ZrSe<sub>2</sub> (P-3m1, No. 164) by QSGW → calculated band gap 0.9 eV; vs observed: band gap 1.12 eV (single crystal, optical absorption)
CuCdGaS<sub>3</sub> (Cm, No. 8) by DD-r²SCANH with spin-orbit coupling → calculated band gap 1.6 eV
BiScO<sub>3</sub> (R3c, No. 161) by HSE06 → calculated band gap 4.3 eV
BaBi2O6 (P-31m) by G0W0 with spin-orbit coupling → calculated band gap 3.2 eV; vs observed: band gap 2.6 eV (powder, 295 K, diffuse reflectance)
V<sub>2</sub>MoRu (F-43m, No. 216) by r2SCAN → calculated band gap 0.0 eV
Sr2La2Cr3SbO12 (C2/m) by HSE06 → calculated band gap 3.7 eV
Sc<sub>2</sub>CI<sub>2</sub> (R-3m, No. 166) by r²SCAN+D4 (remark: without spin-orbit coupling) → calculated band gap 0.3 eV
SrDy<sub>2</sub>O<sub>4</sub> (Pnma, No. 62) by HSE06 (remark: 4f levels left out) → calculated band gap 5.2 eV
Na3LaO3 (Pm-3m) by r²SCANh → calculated band gap 2.1 eV
Ti<sub>6</sub>InBi (Pm-3, No. 200) by r2SCAN → calculated band gap 0.0 eV
Pd<sub>3</sub>Pb<sub>2</sub>P (P4<sub>1</sub>32, No. 213) by r2SCAN → calculated band gap 0.0 eV
Ca<sub>3</sub>Sn<sub>2</sub>O<sub>7</sub> (Cmc2<sub>1</sub>, No. 36) by r²SCANh → calculated band gap 4.4 eV
Na<sub>2</sub>Ga<sub>2</sub>Ge (Cmcm, No. 63) by r2SCAN → calculated band gap 0.0 eV
Cd<sub>4</sub>BeTe<sub>5</sub> (I-4, No. 82) by G0W0 with spin-orbit coupling → calculated band gap 2.0 eV
InGeSe (R-3m) by HSE06 → calculated band gap 0.6 eV
Ba<sub>2</sub>V<sub>3</sub>O<sub>9</sub> (P2<sub>1</sub>, No. 4) by HSE06 → calculated band gap 3.3 eV
MgHf4O9 (C2/m) by HSE06 → calculated band gap 5.3 eV
monoclinic Y2O3 (C2/m) by DD-r²SCANH with spin-orbit coupling → calculated band gap 6.7 eV; vs observed: Y2O3 (Ia-3): band gap 5.6 eV (approximate)
CdMnSn<sub>2</sub>O<sub>6</sub> (R3, No. 146) by HSE06 → calculated band gap 1.9 eV
Y<sub>2</sub>IrGa<sub>3</sub> (P6<sub>3</sub>/mmc, No. 194) by r2SCAN → calculated band gap 0.0 eV
BaReN3 (C2/c) by G0W0 with spin-orbit coupling → calculated band gap 3.0 eV
Cu<sub>2</sub>MgGeSe<sub>4</sub> (I-42m, No. 121) by HSE06 → calculated band gap 1.2 eV
CaCuSi<sub>2</sub> (Cmcm, No. 63) by r2SCAN → calculated band gap 0.0 eV
Sb2TeS2 (C2/m) by HSE06 → calculated band gap 1.5 eV